Calculated properties

Calculations on Ni2Pt3Co2 [Cm] with EAM (force field) (remark: without LO-TO splitting) yield an ω_max(Γ) of 270 cm^-1.
Calculations on β-InSe (biaxially strained by -1% in the (0001) plane) with r2SCAN+D3(BJ) (remark: without LO-TO splitting) yield an ω_max(Γ) of 233 cm^-1. Experimentally, unstrained InSe (P63/mmc) has a highest zone-centre phonon of 226.7 cm⁻¹ (single crystal, Raman).